| compound | symmetry | case | observed | theory | remark | result |
|---|---|---|---|---|---|---|
| Sn4C3O | R-3m, rhombohedral | - | - | HSE06 | - | computed band gap 0.00 eV |
| Zr2Zn3Al3 | Pmmm | +0.75% biaxial strain in the (100) plane | - | PET-MAD-S 1.6 (machine-learned potential) | - | volume 16.7 Å³/atom |
| Ti5Cu6Al | Immm, orthorhombic | - | - | r²SCAN | - | longitudinal speed of sound in a polycrystal 5.727 km/s; transverse speed of sound in a polycrystal 2.856 km/s; elastic Debye temperature 395.4 K |
| Pt2Si3 | P63/mmc | at 8 GPa | - | PET-OMat-S (machine-learned potential) | - | volume 15.5 Å³/atom |
| WS3 (tungsten(VI) sulfide) | Pbcn, orthorhombic | under 1.5 GPa pressure | - | LDA | - | computed band gap 0.72 eV |
| IrNi5 | Cmmm, orthorhombic | - | - | r²SCAN-L | - | magnetic moment 0.66 μB/atom |
| Ca2HfTi3Ir4 | C222, orthorhombic | - | - | MACE-MPA-0 (machine-learned potential) | - | lowest optical phonon at the zone centre (negative if imaginary) 68.89 cm⁻¹ |
| PbCdSn2Te4 | Imma, orthorhombic | - | - | PET-OMat-S (machine-learned potential) | - | bulk modulus 40 GPa |
| SrPdAs2O6 | R3m, rhombohedral | - | - | MACE-MPA-0 (machine-learned potential) | - | lowest optical phonon at the zone centre (negative if imaginary) 53.02 cm⁻¹ |
| Nb3ZrBi2P2 | P3m1, trigonal | - | - | r²SCAN+SOC | - | density of states within about 0.2 eV of the Fermi level 0.559 states/eV per atom |
| Rb2CaSe2O8 | R-3m, rhombohedral | at the lattice parameters of Rb2PbSe2O8 | - | SevenNet-l3i5 (machine-learned potential) | - | bulk modulus 24 GPa |
| Al8N2AsP3Sb2 | C2, monoclinic | - | - | LMBJ | doubtful | electron effective mass 0.28 m_e |
| monoclinic aluminum orthoniobate | C2/m, monoclinic | uniaxially strained by -1.6% along [010] | - | PBE0@PBE | - | computed smallest direct gap 6.572 eV |
| CoRu2 | Cmcm, orthorhombic | - | - | r²SCAN | - | elastic Debye temperature 554.7 K |
| La2Pd3CuGa4 | P-4m2, tetragonal | uniaxial [100] strain of -2.4%, laterally clamped | - | PBEsol | - | uniaxial stress, positive in tension -4.004 GPa |
| ordered Ga0.5Al0.5P | P3m1, trigonal | +2% biaxial (0001) strain at constant perpendicular cell length | - | PBEsol | without LO-TO splitting | highest zone-center phonon 413 cm-1 |
| Sn3CoNi12 | P4/mmm, tetragonal | - | - | PBEsol+DMFT | - | largest lasting moment of a d shell in the paramagnet 1.517 μB; largest instantaneous moment of a d shell 1.834 μB |
| NiIn5 | I4/mcm | +1.5% biaxial strain in the (001) plane | - | r²SCAN | - | computed band gap 0.00 eV |
| ZrSi2-type hafnium digermanide | - | uniaxially strained by +2% along [001] | unstrained HfGe2 (Cmcm): volume = 18.03 Å³/atom (diffraction) | PBEsol | - | volume 17.5 Å³/atom |
| MoPt3Se5Te3 | P3m1, trigonal | - | - | LAK | - | computed band gap 0.00 eV |
| BaCo2Si | P6_3/mmc, hexagonal | biaxial ε_∥ = -2.4%, (0001) plane | - | PBEsol+DMFT | - | largest lasting moment of a d shell in the paramagnet 0.376 μB; largest instantaneous moment of a d shell 1.382 μB; mass enhancement of the quasiparticles 1.595 |
| SrRuFeO6 | P-31c, trigonal | - | - | B3LYP | - | computed band gap 1.80 eV |
| Ag6Ge2O7 | P2_1, monoclinic | uniaxially strained by -1% along [001] | - | HISS | - | computed band gap 1.96 eV |
| ordered Mg0.8Hg0.2Te | R-3m, rhombohedral | under 1 GPa pressure | - | r²SCAN | - | change in volume -1.864 % |
| SiH4 (silicon tetrahydride) | C2/c, monoclinic | - | - | HSE06+D3 | - | computed smallest direct gap 7.987 eV; median energy of the optical transitions 10.05 eV |
| TaAlCo3Ni | R3m, rhombohedral | - | - | SOGGA | doubtful: it includes the strain energy of another functional's geometry | formation energy -0.29 eV/atom |
| Cs2AlF6 | P-3m1, trigonal | under 15 GPa pressure | - | LDA | - | computed band gap 0.00 eV |
| UAsSe | P4/nmm, tetragonal | - | saturation moment per atom = 0.43 μB (4.2 K, spontaneous moment from easy-axis magnetisation) | r²SCAN | - | magnetic moment 0.89 μB/atom |
| Ru2NiAl3 | P4/mmm, tetragonal | at the lattice parameters of Fe2NiAl3 | - | rSCAN | - | density of states within about 0.2 eV of the Fermi level 0.466 states/eV per atom |
| MoPt | Pmma, orthorhombic | uniaxially strained by +1% along [100] | - | HSE06 | - | computed band gap 0.00 eV |
| Mn5Te4 | I4/m, tetragonal | FM spin arrangement | - | HSE06 | - | largest spin moment on one atom 4.408 μB |
| Mg2Hg2Zn3CuS8 | Pm, monoclinic | - | - | PET-OMAD-S (machine-learned potential) | - | volume 21.1 Å³/atom |